Mg₃Ni₄Al [P4/mmm, No. 123] by r2SCAN -> atomic volume 13.2 Å3/atom
La₂Au₃Si₃ [Pmmn, No. 59] by r2SCAN -> atomic volume 21.0 Å3/atom
Ca₆MgGa [I4/mmm, No. 139] by r2SCAN -> atomic volume 34.9 Å3/atom
C₇H₉CuNO₇P₂ [P1̄, No. 2] by r2SCAN+rVV10 -> atomic volume 9.0 Å3/atom
La2UZrN4 [P2/m] by r2SCAN -> atomic volume 15.3 Å3/atom
NiMnCl4 [P2/m] by r2SCAN+U+rVV10 -> atomic volume 21.4 Å3/atom
La6Ru2IrAu [R3] by r2SCAN -> atomic volume 30.6 Å3/atom
Ti₅Si₃ [I4/mcm, No. 140] by r2SCAN -> atomic volume 15.4 Å3/atom; vs experiment: Ti5Si3 (P63/mcm): volume 15.57 Å³/atom (diffraction)
K4AgMg3F12 [Im-3m] by r2SCAN -> atomic volume 13.6 Å3/atom
Y8Ge3PTe4 [R-3m] by r2SCAN+rVV10 -> atomic volume 27.0 Å3/atom
PbIn₂Br₂Cl₂ [C2/m, No. 12] by r2SCAN+rVV10 -> atomic volume 32.8 Å3/atom
YAu₇Zn₅ [Imm2, No. 44] by r2SCAN -> atomic volume 17.0 Å3/atom